r2SCAN gives WSc6O12 (R-3) an energy of the self-trapped electron level below the conduction band edge of 1.72 eV, an energy gain on self-trapping of an excess electron of 0.81 eV and an energy gain from electron self-localization on a metal or metalloid atom of 0.81 eV. r2SCAN predicts that WC (Pm-3m) has a net magnetic moment μ of 0.00 μ_B/atom. r²SCAN+rVV10 gives the (211) surface of BaSr3Ti4O12 (Im-3m) a surface energy per unit area of 1.40 J m⁻². r2SCAN gives BiPtSb (P2_13) an enthalpy of formation of -0.39 eV per atom. HSE06 predicts that AgB3O5 (Pna2_1) has a net magnetic moment μ of 0.00 μ_B/atom. r2SCAN predicts that FeSrO4 (I4_1/amd) has a net magnetic moment μ of 0.00 μ_B/atom. r2SCAN gives a (110)-oriented surface of Cd4Pt (Im-3m) (remark: on (110), O next to Cd, H to Pt) a DFT-r2SCAN energy of side-by-side H2O dissociation products of -0.08 eV. py-sc-fermi, on r²SCAN's energies with HSE06's band edges predicts that BaO (P63/mmc) (put: acceptor, on: cation, density: 19, kelvin: 700, level: hse06-edges) has a log₁₀(p/cm⁻³) at 700 K of 16.0 and a Fermi level relative to the VBM at 700 K of 0.67 eV. r2SCAN predicts that Ag14Pt8F (P2/m) has a G of 38 GPa and a modulus of elasticity in tension of 104 GPa. r2SCAN gives InAgO2 (R-3m) (without spin polarization) an average volume per atom of 13.3 Å3/atom. In experiments on InAgO2 (R-3m), the volume is 14.63 Å³/atom (diffraction). r²SCAN+rVV10 gives Sb2TeSe2 (R-3m) an average volume per atom of 29.0 Å3/atom. As measured, Sb2TeSe2 (R3m) has a volume of 28.79 Å³/atom (diffraction). r²SCAN+rVV10 predicts that a (001)-oriented surface of Ca8LiNa3Rb4I24 (Cm) has a surface energy per unit area of 0.08 J m⁻². r2SCAN gives a (331)-oriented surface of Tb2Ge2O7 (Fd-3m) (remark: may be polar) a surface energy per unit area of 1.55 J m⁻². r²SCAN+rVV10 gives a (100)-oriented surface of RhNdO3 (Pnma) (remark: about 1.4 eV less on a face of like energy; 4f levels left out) a semilocal ionization energy of 4.47 eV and an E_vac − E_CBM (semilocal DFT) of 3.39 eV. r2SCAN gives Zr3SiC2N2 (P6_3mc) a mass density of 6.07 g/cm3, a cohesive energy (E_coh) of 7.02 eV per atom and a total density of states (TDOS) at E_F of 0.108 per eV per atom. r2SCAN gives a (001)-oriented surface of CrSeS (Imma) a surface energy per unit area of 0.29 J m⁻². r2SCAN predicts that LiTiPd2 (Fm-3m) has a theoretical energy gap of 0.00 eV. r²SCAN+rVV10 predicts that In8ZnMg3S16 (P-4m2) has an ionisation energy of a hydrogen-like donor of 47.2 meV, an orbit radius of a donor electron in the hydrogenic model of 13.1 Å and a static permittivity ε_s in the screened Coulomb potential of a point charge of 11.6. r²SCAN+rVV10 gives SrP3 (C2/m) an average volume per atom of 21.9 Å3/atom. r²SCAN+rVV10 predicts that Zr4KN5 (R-3m) has an enthalpy of formation of -1.77 eV per atom. r²SCANh gives VCuO4 (C2/c) a theoretical energy gap of 1.58 eV. SCAN gives Sr4Ru7Sb8 (C2/m) an average volume per atom of 23.0 Å3/atom. r2SCAN predicts that Sr2BaCsGe4 (Pmmn) has an average volume per atom of 33.4 Å3/atom. r2SCAN gives MoSc22YSe24S24 (P1) a mass density of 4.10 g/cm3, an energy above the lowest-energy combination of other phases of 91 meV atom⁻¹ and a cohesive energy (E_coh) of 4.84 eV per atom. r2SCAN predicts that Ti3W3C2N4 (P63/mmc) has an enthalpy of formation of -1.08 eV per atom. r2SCAN gives V8Ni2O15 (C2/c) a largest site-resolved magnetic moment of 1.51 μ_B, a μ_0M_s of 0.48 T, a magnitude of the spin polarisation P at the Fermi energy of 100 % and a magnetic energy difference ΔE = E_other − E_FM (lowest-energy other order) of -43 meV per magnetic atom. r²SCAN+U gives Cu3Ba2O5 (Cmmm) an enthalpy of formation of -1.66 eV per atom. r2SCAN gives a (021)-oriented surface of GeSClF (Pna2_1) a surface energy per unit area of 0.03 J m⁻². r²SCAN+U gives Mo3V2O12 (P1) a mass density of 3.29 g/cm3. r2SCAN gives Si (P2/m) a largest site-resolved magnetic moment of 0.23 μ_B, a μ_0M_s of 0.00 T and a magnetic energy difference ΔE = E_other − E_FM (lowest-energy other order) of -7 meV per magnetic atom. HSE06 predicts that ThBe4N4 (P4_2/mmc) has a theoretical smallest direct band-gap energy E_g,dir of 2.61 eV and a theoretical E_g^SOC of 2.50 eV. r2SCAN gives NbHf2Ba3KO10 (Amm2) a net magnetic moment μ of 0.00 μ_B/atom.